DFT results

SnS (P63/mmc) by r2SCAN+rVV10 => heat of formation -0.39 eV atom⁻¹ [expt.: SnS (Pnma): formation enthalpy -100 kJ/mol (298 K)]
Nb2HfO6 (P-3m1) by LDA (remark: doubtful: it includes the strain energy of another functional's geometry) => heat of formation -3.24 eV atom⁻¹
BeBrCl (Ima2), +1% uniaxial strain along [001] by PBE+D3(BJ) => strain energy per atom 0.041 meV per atom, σ (uniaxial, tension positive) 0.098 GPa
FeSe (P4/nmm) by LDA (remark: doubtful) => V/N 17.4 Å³/atom [expt.: volume 19.66 Å³/atom (295 K, diffraction)]
Fe5Pt3Ni4 (Pm), +1.2% biaxial strain in the (001) plane by PBEsol => total magnetic moment per atom 1.44 Bohr magnetons per atom
PbZrSi2O8 (Pmmm) by HSE06 => theoretical minimum vertical band gap 1.758 eV
SnSi5C6 (Cm) by PBE => direction-averaged hole mass mh (harmonic mean) 0.490 m₀, Voigt–Reuss–Hill shear modulus 161.0 GPa, Hill-averaged Young's modulus 378.4 GPa, VRH Poisson's ratio 0.175, calculated Vickers hardness (empirical relation) 24.31 GPa
VW (Cmmm), -3% biaxial strain in the (001) plane by PBEsol => N(E) within ~0.2 eV of EF 0.858 states/eV per atom, Fermi velocity averaged over the Fermi surface 5.137 10⁵ m/s